First-principles data

r2SCAN+rVV10 gives hexagonal cesium protactinium sulfide (CsPaS<sub>3</sub>) (P6<sub>3</sub>/mmc, No. 194) a cell volume per atom of 32.8 A^3/atom.
r2SCAN+U gives trigonal nickel titanium fluoride (NiTiF<sub>6</sub>) (P-31c, No. 163) a cell volume per atom of 12.0 A^3/atom.
rev-vdW-DF2 gives cubic Cs<sub>2</sub>SeBr<sub>6</sub> (cesium hexabromoselenate) (Fm-3m, No. 225) a cell volume per atom of 34.1 A^3/atom.
r2SCAN predicts that orthorhombic potassium lithium manganese sulfide (K<sub>2</sub>Li<sub>3</sub>MnS<sub>4</sub>) (Ibam, No. 72) has a cell volume per atom of 21.0 A^3/atom.
PBE predicts that monoclinic CoO<sub>6</sub>SbSr<sub>2</sub> (C2/m, No. 12) has a cell volume per atom of 12.8 A^3/atom.
In experiments on Cs2Cd3Te4 (Ibam), the volume is 37.08 Å³/atom (diffraction). r2SCAN+rVV10 predicts that tetragonal cesium cadmium telluride (Cs<sub>2</sub>Cd<sub>3</sub>Te<sub>4</sub>) (P4<sub>2</sub>/mcm, No. 132) has a cell volume per atom of 37.4 A^3/atom.
PBE predicts that orthorhombic titanium mercury boride (TiHgB) (Cmcm, No. 63) has a cell volume per atom of 14.5 A^3/atom.
r2SCAN+U gives tetragonal Cs<sub>2</sub>MnCl<sub>4</sub> (cesium tetrachloromanganate(II)) (I4/mmm, No. 139) a cell volume per atom of 32.2 A^3/atom.
PBE predicts that rhombohedral barium europium sulfide (Ba<sub>6</sub>EuS<sub>7</sub>) (R-3, No. 148) has a cell volume per atom of 32.1 A^3/atom.
PBE gives monoclinic O<sub>6</sub>SSb<sub>2</sub> (C2, No. 5) a cell volume per atom of 17.8 A^3/atom.
r2SCAN+U gives MnCrWO6 (C2) a cell volume per atom of 10.4 A^3/atom.
r2SCAN gives tetragonal Ca-Fe-Ni compound CaFe<sub>4</sub>Ni<sub>8</sub> (I4/mmm, No. 139) a cell volume per atom of 12.2 A^3/atom.
r2SCAN+rVV10 predicts that tetragonal iron vanadium fluoride (Fe<sub>2</sub>VF<sub>6</sub>) (P4<sub>2</sub>/mnm, No. 136) has a cell volume per atom of 12.0 A^3/atom.
r2SCAN predicts that V4O3 (P4/nmm) has a cell volume per atom of 10.3 A^3/atom.
r2SCAN+U gives orthorhombic thallium manganese oxide (TlMnO<sub>3</sub>) (Pnma, No. 62) a cell volume per atom of 11.4 A^3/atom.
r2SCAN+U gives monoclinic cesium cobalt oxide (Cs<sub>2</sub>Co<sub>2</sub>O<sub>5</sub>) (C2/m, No. 12) a cell volume per atom of 23.3 A^3/atom.
r2SCAN gives orthorhombic lanthanum rhenium nitride (La<sub>3</sub>Re<sub>2</sub>N<sub>7</sub>) (Cmmm, No. 65) a cell volume per atom of 14.0 A^3/atom.
Measurements on P (Cmce) find a volume of 19.03 Å³/atom (293 K, diffraction). LDA gives P (Pm-3m) a cell volume per atom of 14.1 A^3/atom.
r2SCAN predicts that tetragonal Mg-Pb-Bi compound Mg<sub>4</sub>PbBi (P4/mmm, No. 123) has a cell volume per atom of 28.0 A^3/atom.
r2SCAN+rVV10 predicts that rhombohedral YbBr<sub>3</sub> (ytterbium(III) bromide) (R-3, No. 148) has a cell volume per atom of 32.6 A^3/atom.
In the lab, Ca3UO6 (P21) shows a volume of 14.16 Å³/atom (diffraction). r2SCAN gives Ca3UO6 (R3) a cell volume per atom of 14.7 A^3/atom.
Measurements on CaAuSb (P63/mmc) find a volume of 23.85 Å³/atom (diffraction). PBE predicts that hexagonal calcium gold antimonide (CaAuSb) (P6<sub>3</sub>mc, No. 186) has a cell volume per atom of 25.3 A^3/atom.
Experiment gives MnO11P4 (P-1) a volume of 12.91 Å³/atom (diffraction). r2SCAN+U gives triclinic MnO<sub>11</sub>P<sub>4</sub> (P-1, No. 2) a cell volume per atom of 13.1 A^3/atom.
r2SCAN gives monoclinic barium cadmium antimonide (BaCdSb) (C2/m, No. 12) a cell volume per atom of 36.1 A^3/atom.